Calculated properties

compound & symmetry & system & theory & independent-particle electronic dielectric constant & lab value \\
\hline
Be$_{2}$PoTe & P3m1 & gap: HSE06, wavelength: 589, thickness: 500 & r2SCAN+rVV10 with independent particles and HSE06's gap & 7.43 & - \\
CsAlSiO$_{4}$ & P31c & gap: HSE06, wavelength: 589, thickness: 500 & r2SCAN with independent particles and HSE06's gap & 2.50 & - \\
Cd2(PO4)(OH) & P-1 & gap: HSE06, wavelength: 589, thickness: 500 & r2SCAN+rVV10 with independent particles and HSE06's gap & 2.89 & - \\
delafossite copper aluminum oxide & R$\bar{3}$m & gap: HSE06, wavelength: 589, thickness: 500 & r2SCAN with independent particles and HSE06's gap & 4.59 & electronic permittivity 3.6 (single crystal, along c, refractive index from interference fringes) \\